[PET-OMAD-S (machine-learned potential)] C16 Ca1 La3 Y4 (I4mm): formation enthalpy = -0.1 eV/atom
[DFT-PBEsol] Pd2 Si2 Tm1 (I4/mmm): formation enthalpy = -0.9 eV/atom
[DFT-HSE06] Co1 Sc1 Si2 Zr1 (C2/m) (remark: doubtful: it includes the strain energy of another functional's geometry): formation enthalpy = -0.8 eV/atom
[HSE06+D3(BJ)] PdNb2Te6 (C2/m), sheet, 1 layer (remark: doubtful: it includes the strain energy of another functional's geometry): formation enthalpy = -0.3 eV/atom
[PET-OMat-S (machine-learned potential)] Co3 Fe4 Pd1 (I41/amd): formation enthalpy = 0.0 eV/atom
[DFT-HSE06] Ba1 Sr1 Te2 (R-3m): formation enthalpy = -2.0 eV/atom
[DFT-HSE06] C1 Ge9 (Cm) (remark: doubtful: it includes the strain energy of another functional's geometry): formation enthalpy = 0.2 eV/atom
[DFT-PBEsol] Au6 In2 Sn1 (C2/m): formation enthalpy = -0.1 eV/atom
[DFT-PBEsol] S1 Se1 Sr3 Te1 (P2/m): formation enthalpy = -2.0 eV/atom
[DFT-r2SCAN] Se3 Sn2 Sr1 (P-3m1) (remark: doubtful: it includes the strain energy of another functional's geometry): formation enthalpy = -1.0 eV/atom
[DFT-r2SCAN] VS (Pnma): formation enthalpy = -1.1 eV/atom [measured: VS (B8, P63/mmc): formation enthalpy -188 kJ/mol (298 K)]
[PET-OMat-S (machine-learned potential)] Ga1 Pt1 Sc1 (P-62m): formation enthalpy = -1.1 eV/atom
[DFT-r2SCAN] hexagonal perovskite Ba5Ta4O15: formation enthalpy = -3.3 eV/atom
[DFT-PBEsol] Ag2 Mg4 Sr1 (P42/mnm): formation enthalpy = -0.2 eV/atom
[DFT-PBEsol] Nb4Ru5Co (C2/m): formation enthalpy = -0.2 eV/atom
[DFT-PBEsol] Cd1 Hg1 Mg3 Se1 Te4 (Cm): formation enthalpy = -0.6 eV/atom
[MACE-MPA-0 (machine-learned potential)] As4 Be1 Mg1 Sn2 (I-4): formation enthalpy = -0.2 eV/atom
[r2SCAN+rVV10] Ag1 O2 Rb1 (Cmcm) (remark: doubtful: it relaxed to a cell whose proportions differ from the given one's by over 8%): formation enthalpy = -0.8 eV/atom
[r2SCAN+rVV10] Al10 Co3 Ni1 Ti2 (Amm2): formation enthalpy = -0.5 eV/atom
[rMS-RPBEl] zinc tin antimonide (I-42d) (remark: doubtful: it includes the strain energy of another functional's geometry): formation enthalpy = 0.0 eV/atom
[DFT-r2SCAN] Ti4SnBiN2 (P-6m2): formation enthalpy = -1.1 eV/atom
[DFT-r2SCAN] Pb1 Se2 Sr1 (P4/mmm): formation enthalpy = -1.5 eV/atom
[r2SCAN+SOC] Ga4 Ir1 Rh2 Sr1 (R-3m) (remark: doubtful: it includes the strain energy of another functional's geometry): formation enthalpy = -0.6 eV/atom
[r2SCAN+D3(BJ)] CuAl2O4 (Fd-3m) (remark: doubtful: it includes the strain energy of another functional's geometry): formation enthalpy = -2.6 eV/atom [measured: formation enthalpy -1824 kJ/mol (powder, DSC of the reaction with CO)]